First-principles data

At the GGA-PBEsol level, rock-salt ZnO (No. 225) (12 GPa) shows a V/N of 9.2 A^3/atom. In the lab, ZnO (P63mc) at ambient pressure shows a volume of 11.90 Å³/atom (298 K, diffraction).

According to PBE+D3, BaAlSiH (No. 156) has a V/N of 20.9 A^3/atom.

According to DFT-LDA, sudburyite (PdSb) ((0001) plane strained biaxially by +2%) has a V/N of 20.4 A^3/atom. In the lab, unstrained PdSb (P63/mmc) shows a volume of 20.10 Å³/atom (diffraction).

According to MS2, B2 RuAl (12 GPa) has a V/N of 12.6 A^3/atom. In experiments on RuAl (Pm-3m) at ambient pressure, the volume is 13.39 Å³/atom (diffraction).

According to PET-OMAD-S (machine-learned potential), Cu₄Br₃Cl (No. 215) has a V/N of 20.9 A^3/atom.

At the DFT-LDA level, ZrVC2 (P4/mmm) shows a V/N of 10.6 A^3/atom.

According to GFN1-xTB (tight binding), B₃N₂P (No. 119) ((100) plane strained biaxially by -1%) has a V/N of 7.7 A^3/atom.

At the GGA-PBEsol level, 2H-SiC (P63mc) shows a V/N of 10.4 A^3/atom. In experiments on SiC (P63mc), the volume is 10.34 Å³/atom (diffraction).